First-principles data

Calculations on HfWN2 in P63/mmc with r²SCAN yield a bulk modulus of 297 GPa.
Calculations on NaLi<sub>2</sub>In<sub>3</sub>Rh<sub>4</sub>F<sub>24</sub> in R-3 with r²SCAN yield a bulk modulus of 45 GPa.
Calculations on KLa<sub>2</sub>CuMo<sub>4</sub>O<sub>16</sub> in P1 with r²SCAN yield a bulk modulus of 48 GPa.
When FeVO4 (P2/c) is measured, the bulk modulus is 174 GPa (high-pressure powder XRD). With r²SCAN, we obtain for iron vanadate in P-43m a bulk modulus of 175 GPa.
With r²SCAN, we obtain for CaScHf<sub>3</sub>N<sub>5</sub> in R3m a bulk modulus of 222 GPa.
Calculations on CsNaMnAs<sub>2</sub>O<sub>6</sub> in P2<sub>1</sub>/c with r2SCAN+U yield a bulk modulus of 29 GPa.
Calculations on Cs<sub>3</sub>Ga<sub>9</sub>Al<sub>4</sub>As<sub>10</sub> in Pm-3 with r2SCAN+rVV10 yield a bulk modulus of 56 GPa.
Calculations on NiPt<sub>2</sub>B in Pnma with r²SCAN yield a bulk modulus of 236 GPa.
Calculations on InSb<sub>4</sub>Te<sub>7</sub> in P-3m1 with r2SCAN+rVV10 yield a bulk modulus of 33 GPa.
With r²SCAN, we obtain for TlIn11Hf2(BO3)14 in R-3 a bulk modulus of 140 GPa.
Calculations on Hf<sub>15</sub>MoGe<sub>16</sub> in Cm with r²SCAN yield a bulk modulus of 138 GPa.
Calculations on TaIr<sub>2</sub> in Pnma with LDA yield a bulk modulus of 341 GPa.
With r²SCAN, we obtain for full-Heusler MnCo<sub>2</sub>As a bulk modulus of 197 GPa.
Calculations on CsScZr<sub>2</sub>SbTe in P4mm with r²SCAN yield a bulk modulus of 49 GPa.
Calculations on Ca<sub>2</sub>Ti<sub>3</sub>O<sub>8</sub> in C2/m with r²SCAN yield a bulk modulus of 141 GPa.
Calculations on GdHfTaO<sub>6</sub> in Pna2<sub>1</sub> with r²SCAN yield a bulk modulus of 182 GPa.
Calculations on radium telluride in Fm-3m with r2SCAN+rVV10 yield a bulk modulus of 30 GPa.
Calculations on Ni<sub>7</sub>Pt<sub>4</sub>Te in I4/mmm with r²SCAN yield a bulk modulus of 79 GPa.
With r²SCAN, we obtain for Zr<sub>3</sub>MoN<sub>4</sub> in Pm-3m a bulk modulus of 258 GPa.
Calculations on ZrWTeO8 in P2 with r²SCAN yield a bulk modulus of 110 GPa.
Calculations on Rb6Al3H4F11 in Pmmm with r²SCAN yield a bulk modulus of 27 GPa.
With r2SCAN+rVV10, we obtain for Ba<sub>6</sub>P<sub>2</sub>S<sub>3</sub> in P-3m1 a bulk modulus of 35 GPa.
Calculations on Ta3Ru8Al3Sn2 in Pm-3m with r2SCAN+rVV10 yield a bulk modulus of 253 GPa.
With r²SCAN, we obtain for PrRhS<sub>3</sub> in Pnma a bulk modulus of 103 GPa.
With r2SCAN+U, we obtain for Rb<sub>2</sub>LiCeF<sub>6</sub> in Fm-3m a bulk modulus of 41 GPa.
With r²SCAN, we obtain for Zr3SbO8 in P1 a bulk modulus of 67 GPa.
With r2SCAN+U, we obtain for CaTi<sub>3</sub>O<sub>5</sub> in P2<sub>1</sub>/m a bulk modulus of 165 GPa.
Calculations on PbNiO<sub>2</sub> in Imma with r²SCAN yield a bulk modulus of 115 GPa.
With r²SCAN, we obtain for LiCo<sub>2</sub>O<sub>4</sub> in Fd-3m a bulk modulus of 164 GPa.
Calculations on Tc<sub>3</sub>C<sub>2</sub> in P6<sub>3</sub>/mmc with r²SCAN yield a bulk modulus of 372 GPa.
Calculations on cadmium tin phosphide in R3m with r2SCAN+rVV10 yield a bulk modulus of 63 GPa.
With r2SCAN+rVV10, we obtain for PbCdTeO6 in P312 a bulk modulus of 121 GPa.